Calculated properties

Ga5N3P2 (R3m, no. 160) by r²SCAN -> lowest optical phonon frequency at Γ (imaginary shown as negative) 66.20 1/cm
LaBN2 (R-3m), -2.25% biaxial strain in the (10-10) plane, other dimensions held by r²SCAN -> energy relative to the unstrained structure 14.93 meV atom⁻¹, ⟨σ∥⟩ (tension positive) -6.332 GPa
CdZnBa2 (P4/mmm, no. 123) by HSE06 -> lowest optical phonon frequency at Γ (imaginary shown as negative) 33.42 1/cm
CuAl2-type FeGe2, uniaxially strained by -0.8% along [001] by LDA -> net magnetic moment μ 0.4 μB per atom
Au3BaB2 (P6/mmm, no. 191) by LDA (remark: doubtful: it includes the strain energy of another functional's geometry) -> formation energy 0.1 eV per atom
NiCuYP2 (I-4m2, no. 119) by PBEsol -> formation energy -0.9 eV per atom
SnInZn4Zr6 (I4/mmm, no. 139) by PET-OMAD-S (machine-learned potential) -> average volume per atom 19 Å³ per atom
rock-salt HgS by LDA -> average volume per atom 20 Å³ per atom [experiment: HgS (F-43m): volume 25.05 Å³/atom (diffraction)]
CuAuPt2 (P4/mmm, no. 123) by r²SCAN -> average DOS within approximately ±0.2 eV of the Fermi level 0.828 states/eV per atom, average Fermi velocity 4.543 10⁵ m/s, intraband plasma frequency ωp (isotropic average) 6.867 eV, Drude ħω_p (ab-plane component) 7.180 eV, Drude ħω_p (c-axis component) 6.194 eV, bulk resistivity × MFP, directional mean 7.770 10⁻¹⁶ Ω m²
cubic HgF2 by HSE06 -> theoretical electronic band gap 2.6 eV
AlWO4 (Cmmm, no. 65) by SCAN -> average DOS within approximately ±0.2 eV of the Fermi level 0.145 states/eV per atom
Y2Cs2S3Te (P3m1, no. 156), (0001) biaxial strain, ε = -3% by PBEsol (remark: without LO-TO splitting) -> top zone-centre optical mode 300 1/cm
Ga3InAs2Sb2 (R3m, no. 160), (11-20) biaxial strain, ε = +1.5% by r²SCAN -> average volume per atom 28 Å³ per atom
MoLi2NaF6 (R-3, no. 148), uniaxially strained by -1.5% along [0001] by mBJ -> maximum local spin moment 2.738 μB
PoS2 (P-1, no. 2) by rVV10 -> average volume per atom 27 Å³ per atom
RaS2 (C2/c) by PBEsol (remark: doubtful) -> electron effective mass 0.44 m₀